When a (11$\bar{2}$0)-oriented surface of ordered CdSe$_{0.75}$Te$_{0.25}$ in R3m (6.6 Å slab) is calculated with HISS, the calculated band gap is 2.6 eV.
When a (001)-oriented surface of MgIn$_8$ in I4/mmm (7.3 Å slab) is calculated with BEEF-vdW (remark: doubtful), the near-Fermi-level density of states (DOS, window half-width ≈ 0.2 eV) is 0.247 states/eV per atom.
We ran GGA-PBEsol on Mg6STeSe4 in C2/m and found that its V/N is 21 Å3/atom.
When TaIr in P4/mmm is calculated with mBEEF, the calculated band gap is 0.0 eV.
We ran r²SCAN on a film, in (100) orientation, of YPd$_2$Ga (~7 Å thick, outermost Ga replaced by In) and found that its electron work function is 4.3 eV.
We ran PBEsol+DMFT on the (101) surface of Nb4NiP in P4/mcc (3.8 Å film) and found that its max. long-lived d moment (PM state) is 0.148 μB, its max. d-shell μ$_{inst}$ is 1.765 μB and its quasiparticle mass enhancement 1/Z is 1.162.
We ran r²SCAN on a (100)-oriented surface of Cu$_2$GeS$_3$ in Cmc2$_1$ (11.0 Å slab) and found that its calculated minimum direct band gap is 1.076 eV. In the lab, bulk Cu2GeS3 (Cc) shows a band gap of 1.65 eV (powder, 295 K, quantum-efficiency edge).
We ran GGA-PBEsol on the (110) surface of Nb4Mo3Cr in P4/mmm (6.7 Å film) and found that its specific surface energy is 2.9 J/m^2.